DFT results

monoclinic TaTiGe2Si2 in C2, substitutional indium on the silicon site (In_Si) (10-fold site), with 8.33% indium
functional: SCAN
density of states within about 0.4 eV of the Fermi energy: 0.297 states/eV per atom

Zr3CN2 in P-3m1
functional: r2SCAN meta-GGA
density of states within about 0.4 eV of the Fermi energy: 0.283 states/eV per atom

TiV7Al4C4 in Pm, Nb substituting for V (site 7 of 7), 14.3% Nb
functional: optB88-vdW
density of states within about 0.4 eV of the Fermi energy: 0.540 states/eV per atom

CsMn2P2 in I4/mmm
functional: DFT-LDA
density of states within about 0.4 eV of the Fermi energy: 0.775 states/eV per atom
spin polarization near the Fermi level: -54.65 %
largest atomic spin magnetic moment: 1.642 μ_B
observed: ordered moment 2.94 μB (for Mn, 3.5 K, neutron powder diffraction)

PdZrWS6 in Cm, Bi substituting for S (site 3 of 6), 1 in 18
functional: r²SCAN+rVV10
density of states within about 0.4 eV of the Fermi energy: 0.216 states/eV per atom

TiVMo2S8 in P-1
functional: DFT (PBE)
density of states within about 0.4 eV of the Fermi energy: 0.594 states/eV per atom
spin polarization near the Fermi level: 3.99 %
largest atomic spin magnetic moment: 0.592 μ_B

monoclinic Pt2SSe3 in Cm
functional: DFT (PBEsol)
density of states within about 0.4 eV of the Fermi energy: 0.238 states/eV per atom

monoclinic La3Sn4 intermetallic in P21/m, substitutional germanium on the tin site (Ge_Sn) (next to 7 La and 2 Sn), 1-in-16 replacement
functional: DFT (PBE)
density of states within about 0.4 eV of the Fermi energy: 0.521 states/eV per atom

LaPd2Zn in P63/mmc, neutral Zn vacancy, 32-atom cell
functional: LAK
density of states within about 0.4 eV of the Fermi energy: 0.435 states/eV per atom

monoclinic Ti5C2N3 in C2/m, substitutional boron on the nitrogen site (B_N) (site 1 of 2), with 16.7% boron
functional: DFT (PBE)
density of states within about 0.4 eV of the Fermi energy: 0.308 states/eV per atom

Ni2Zn3Si in Fd-3m, neutral Zn vacancy, 24-atom cell
functional: DFT (PBE)
remark: doubtful
density of states within about 0.4 eV of the Fermi energy: 0.393 states/eV per atom

tetragonal lanthanum yttrium copper antimonide LaYCu2Sb4 in P4mm
functional: DFT (PBE)
density of states within about 0.4 eV of the Fermi energy: 0.275 states/eV per atom